Simulation summary

PET-OMat-S (machine-learned potential) run on PbGe₂Si₇ [R3m, No. 160] (remark: without LO-TO splitting) finished: top zone-centre optical mode = 483 cm^-1
MACE-MPA-0 (machine-learned potential) run on SrScPd₂Al [I4̄m2, No. 119] (remark: without LO-TO splitting) finished: top zone-centre optical mode = 253 cm^-1
LDA run on ordered BCl₁.₅I₁.₅ [Pm, No. 6] (remark: without LO-TO splitting) finished: top zone-centre optical mode = 935 cm^-1
PBEsol run on NaAg3ZrSe4 [P-43m], -2% biaxial strain in the (111) plane (remark: without LO-TO splitting) finished: top zone-centre optical mode = 279 cm^-1
MACE-MPA-0 (machine-learned potential) run on Sr₂RuAlO₆ [Fm3̄m, No. 225], under biaxial strain of +0.5% in the (001) plane (remark: not the ground state; without LO-TO splitting) finished: top zone-centre optical mode = 727 cm^-1
MACE-MPA-0 (machine-learned potential) run on La4Ni2Zn2BC [I4/mmm] (remark: without LO-TO splitting) finished: top zone-centre optical mode = 714 cm^-1
PBEsol run on CuSiAsS [R3m, No. 160] (remark: without LO-TO splitting) finished: top zone-centre optical mode = 550 cm^-1
r2SCAN run on YIn₂Te₂S₂ [Cm, No. 8], in the ScIn₂Te₂S₂ lattice (remark: without LO-TO splitting) finished: top zone-centre optical mode = 246 cm^-1
SevenNet-0+D3(BJ) (machine-learned potential) run on MgIn₂GeO₆ [R3, No. 146] (remark: without LO-TO splitting) finished: top zone-centre optical mode = 624 cm^-1
PET-OMat-S+D3(BJ) (machine-learned potential) run on MgCdGe2P4 [I-4] (remark: without LO-TO splitting) finished: top zone-centre optical mode = 385 cm^-1
LDA run on NiAs-type ScTe (remark: without LO-TO splitting) finished: top zone-centre optical mode = 239 cm^-1
r2SCAN run on Ta₃Tl [P4/mmm, No. 123] (remark: without LO-TO splitting) finished: top zone-centre optical mode = 183 cm^-1
PBEsol run on BaLa₂Se₃ [P3̄m1, No. 164], [112̄0]–[0001] shear strain: +2.4% (remark: without LO-TO splitting) finished: top zone-centre optical mode = 190 cm^-1
PBEsol run on HfTaMo2 [Fm-3m] (remark: without LO-TO splitting) finished: top zone-centre optical mode = 206 cm^-1
PBEsol run on Ga₃Al₂P₂Sb₃ [R3m, No. 160], [112̄0]–[11̄00] shear strain: +2.25% (remark: without LO-TO splitting) finished: top zone-centre optical mode = 410 cm^-1
EAM (force field) run on γ′-Ni₃Al, under biaxial strain of +0.8% in the (001) plane (remark: without LO-TO splitting) finished: top zone-centre optical mode = 375 cm^-1
r2SCAN run on Ba₂TiPdO₆ [Fm3̄m, No. 225] (remark: without LO-TO splitting) finished: top zone-centre optical mode = 716 cm^-1
PBEsol run on Ba₂LaTaO₆ [C2/m, No. 12], under biaxial strain of -1% in the (001) plane (remark: without LO-TO splitting) finished: top zone-centre optical mode = 777 cm^-1
SevenNet-0 (machine-learned potential) run on SnO₂ [P2₁, No. 4] (remark: without LO-TO splitting) finished: top zone-centre optical mode = 846 cm^-1; vs lab value: SnO2 (rutile, P42/mnm): highest zone-centre phonon 776 cm⁻¹ (B2g Raman)
HSE06 run on PbSi₃CGe₃ [Pmm2, No. 25], +3.6% equibiaxial strain in (100), other strain components zero (remark: without LO-TO splitting) finished: top zone-centre optical mode = 693 cm^-1
HSE06 run on cubic HfO₂ (remark: without LO-TO splitting) finished: top zone-centre optical mode = 594 cm^-1; vs lab value: HfO2 (P21/c): highest zone-centre phonon 773 cm⁻¹ (Raman scattering)
r2SCAN run on BaB₂HfO₆ [R3̄, No. 148] (remark: without LO-TO splitting) finished: top zone-centre optical mode = 1263 cm^-1
SevenNet-l3i5 (machine-learned potential) run on LaPtGe₂Si [I4mm, No. 107] (remark: without LO-TO splitting) finished: top zone-centre optical mode = 352 cm^-1
HSE06 run on ordered Hf₀.₅Ti₀.₅Zn [P4mm, No. 99] (remark: without LO-TO splitting) finished: top zone-centre optical mode = 252 cm^-1